According to r²SCAN+rVV10, Zr2Fe3Al (P63/mmc) has a modulus of rigidity of 83 GPa and a Young's modulus of 207 GPa.
According to DFT (PBEsol), Zr$_3$Ge$_2$ (P4/mbm, #127) has a modulus of rigidity of 87 GPa and a Young's modulus of 215 GPa.
At the r²SCAN+rVV10 level, SnBi$_2$Te$_4$ (R-3m, #166) shows a modulus of rigidity of 16 GPa and a Young's modulus of 42 GPa.
According to r²SCAN+rVV10, X2-Lu2SiO5 (C2/c) has a modulus of rigidity of 69 GPa and a Young's modulus of 169 GPa. Experiment gives Lu2SiO5 (C2/c) a shear modulus of 71 GPa (polycrystal, 295 K, impulse excitation) and a Young's modulus of 176 GPa (polycrystal, 295 K, impulse excitation).
According to r²SCAN+rVV10, Zn$_2$BaSi$_2$O$_7$ (Cmcm, #63) has a modulus of rigidity of 27 GPa and a Young's modulus of 74 GPa.
According to r2SCAN meta-GGA, Na$_2$GeTeO$_6$ (R3, #146) has a modulus of rigidity of 49 GPa and a Young's modulus of 126 GPa.
At the r²SCAN+rVV10 level, chalcopyrite cadmium tin phosphide (I-42d, #122) shows a modulus of rigidity of 31 GPa and a Young's modulus of 81 GPa.
According to r2SCAN meta-GGA, Sr$_6$P$_3$N (R-3, #148) has a modulus of rigidity of 14 GPa and a Young's modulus of 37 GPa.
According to r2SCAN meta-GGA, Ti2NbC3 (P-3m1) has a modulus of rigidity of 207 GPa and a Young's modulus of 498 GPa.
According to r²SCAN+rVV10, CaNi3Al2 (P6/mmm) has a modulus of rigidity of 73 GPa and a Young's modulus of 182 GPa.
According to r2SCAN meta-GGA, ZnNi$_4$La$_2$Ge$_3$ (P-4m2, #115) has a modulus of rigidity of 38 GPa and a Young's modulus of 102 GPa.
At the r²SCAN+rVV10 level, calcium magnesium oxide (CaMgO$_2$) (R-3m, #166) shows a modulus of rigidity of 93 GPa and a Young's modulus of 227 GPa.
At the r2SCAN meta-GGA level, Heusler InTiNi$_2$ shows a modulus of rigidity of 52 GPa and a Young's modulus of 141 GPa.
At the r2SCAN meta-GGA level, Ir$_4$SrBa$_5$O$_{18}$ (C2, #5) shows a modulus of rigidity of 29 GPa and a Young's modulus of 77 GPa.
At the r2SCAN meta-GGA level, strontium germanate (SrGeO$_3$) (P2$_1$2$_1$2$_1$, #19) shows a modulus of rigidity of 30 GPa and a Young's modulus of 76 GPa.
At the r²SCAN+rVV10 level, La$_5$Sr$_3$Li$_4$O$_{12}$ (Pm, #6) shows a modulus of rigidity of 61 GPa and a Young's modulus of 156 GPa.
According to r2SCAN meta-GGA, Hf$_{16}$Sc$_7$SrN$_{16}$ (Fmmm, #69) has a modulus of rigidity of 103 GPa and a Young's modulus of 256 GPa.
At the r2SCAN meta-GGA level, IrLa$_5$Sb$_2$ (Pnma, #62) shows a modulus of rigidity of 25 GPa and a Young's modulus of 66 GPa.
According to r²SCAN+rVV10, Sn$_3$SbSe$_6$ (P2$_1$/m, #11) has a modulus of rigidity of 13 GPa and a Young's modulus of 34 GPa.
According to r2SCAN meta-GGA, CuPd (I4$_1$/amd, #141) has a modulus of rigidity of 47 GPa and a Young's modulus of 130 GPa.
According to r2SCAN meta-GGA, Hf5Al3N (P63/mcm) has a modulus of rigidity of 91 GPa and a Young's modulus of 224 GPa.
According to DFT (PBEsol), Sc3GaN (Pm-3m) has a modulus of rigidity of 94 GPa and a Young's modulus of 223 GPa.
According to r2SCAN meta-GGA, InNbHf$_2$ (Cmcm, #63) has a modulus of rigidity of 51 GPa and a Young's modulus of 134 GPa.
At the r2SCAN meta-GGA level, VMg$_2$O$_3$ (P-3m1, #164) shows a modulus of rigidity of 126 GPa and a Young's modulus of 304 GPa.